Formula	Symmetry	System	experimental value	Method	Remark	Result
rhombohedral Cl$_{6}$GeZn	R-3	in the unit cell of ZnSnCl$_{6}$	-	r2SCAN+D3(BJ)	-	mean electron mass 0.61 electron masses
AlN	-	biaxially strained by +3.6% in the (0001) plane	unstrained AlN (P63mc): electronic permittivity 4.6	PBEsol	-	lowest optical phonon at the zone centre (negative if imaginary) 248.4 cm⁻¹; mean electronic relative permittivity 4.690
HfO2	Pca21	+1% biaxial strain in the (001) plane	unstrained HfO2 (P21/c): volume 11.53 Å³/atom (diffraction)	PBEsol	-	volume 11.0 Å³ per atom
monoclinic Hf$_{2}$O$_{8}$SiZr	Pm	-	-	SevenNet-l3i5 (machine-learned potential)	-	energy of formation -3.09 eV per atom
monoclinic AlCu$_{4}$In$_{3}$O$_{8}$	P2/m	-	-	PBEsol	without LO-TO splitting	top optical phonon 733 cm⁻¹
TiCrC2	R-3m	-3.6% uniaxial strain along [0001]	-	PET-OMat-S (machine-learned potential)	-	volume 9.1 Å³ per atom
monoclinic AgAu$_{5}$	P2/m	biaxially strained by +2.4% in the (001) plane	-	PBE	-	volume 18.2 Å³ per atom
SrCaZr2O6	Fm-3m	-	-	rSCAN	doubtful	hole mass (harmonic mean over directions) 1.282 m_e
orthorhombic GaRe$_{3}$	Cmcm	-	-	SCAN	-	density of states within about 0.2 eV of the Fermi level 0.521 states/eV per atom
cubic OSr	Fm-3m	in the unit cell of BaO	unstrained OSr (cubic, Fm-3m): Young's modulus 143 GPa (polycrystal, 293 K); unstrained OSr (rock salt, Fm-3m): shear modulus 58.69 GPa (single crystal, 298 K, Hill average from single-crystal constants, ultrasonic pulse)	PBE+D3	-	hole mass (harmonic mean over directions) 0.867 m_e; shear modulus (Hill average) 25.90 GPa; Young's modulus (Hill average) 58.44 GPa; elastic constant C11 38.54 GPa; elastic constant C12 20.04 GPa
orthorhombic Cd$_{2}$Hg$_{3}$Se$_{2}$Te$_{3}$	Imm2	biaxially strained by +1.5% in the (001) plane	-	PBEsol	-	energy relative to the unstrained cell 1.671 meV/atom; mean in-plane stress, positive in tension 0.570 GPa
B2CS	R3m	at 3 GPa	-	PBEsol	-	mean electron mass 0.35 electron masses
orthorhombic Ge$_{2}$O$_{8}$SiSn	Immm	+1.5% [001] uniaxial strain	-	PBEsol	-	hole mass (harmonic mean over directions) 1.363 m_e; energy relative to the unstrained cell 2.298 meV/atom; uniaxial stress, positive in tension 5.434 GPa
rhombohedral CuMo$_{3}$	R-3m	-	-	SevenNet-0 (machine-learned potential)	-	volume 14.9 Å³ per atom
hexagonal Sc$_{6}$Te$_{2}$Ti	P-62m	-	-	MACE-MPA-0 (machine-learned potential)	-	lowest optical phonon at the zone centre (negative if imaginary) 72.22 cm⁻¹
Sc4In3N7	R-3m	R-3m order with 43% unlike pairs	-	PET-OMAD-S (machine-learned potential)	-	shear modulus (Hill average) 108.2 GPa; Young's modulus (Hill average) 272.0 GPa; energy relative to the R3m order 8.033 meV/atom; Poisson's ratio (Hill average) 0.257; longitudinal speed of sound in a polycrystal 7.256 km/s; transverse speed of sound in a polycrystal 4.148 km/s
orthorhombic Cd$_{3}$Hg$_{3}$Mg$_{2}$Te$_{8}$	P222	-	-	GLLB-SC	-	mean electron mass 0.08 electron masses
Cr2CN	R-3m	no spin	-	r2SCAN	-	density of states within about 0.2 eV of the Fermi level 1.429 states/eV per atom; mean Fermi velocity 2.062 10⁵ m/s
DyPt2Si2	P4/nmm	-	-	r2SCAN	-	net moment 0.93 μB per atom
orthorhombic CoSn$_{4}$Th	Cmcm	-	-	r2SCAN	-	volume 23.4 Å³ per atom
trigonal Ge$_{3}$Si	P3m1	biaxially strained by +1.2% in the (0001) plane	-	PBEsol	-	strain normal to the (0001) plane -0.439 %
NaAgO	F-43m	-1% biaxial strain in the (001) plane	-	PET-MAD-S 1.6 (machine-learned potential)	-	energy relative to the unstrained cell 1.484 meV/atom; mean in-plane stress, positive in tension -1.629 GPa
BrC$_{2}$IY$_{2}$	-	2D slab	-	PBE	-	lattice constant a 3.855 Å; lattice constant b 7.189 Å; mean distance to the nearest neighbour 2.221 Å; height between the outermost atoms 6.799 Å
WNbSe2Te2	P-6m2	-	-	LAK	-	density of states within about 0.2 eV of the Fermi level 0.653 states/eV per atom